First-principles data

zinc blende GaN [F-43m], at 2 GPa / PBEsol / cell volume per atom 11.2 Å3/atom [measured: GaN (P63mc) at ambient pressure: volume = 11.52 Å³/atom (diffraction)]
AlO4Sb [P2_1], at 1.5 GPa / HSE06@PBE / calculated E_gap 4.51 eV